DFT results

Cu3TeSe3Br (R3m); HSE06; calculated band gap 1.32 eV
α-MnO4S, -1.2% equibiaxial strain in (001); r²SCAN; volume 11.9 Å³ per atom; vs experimental value: unstrained MnO4S (Cmcm): volume 12.09 Å³/atom (diffraction)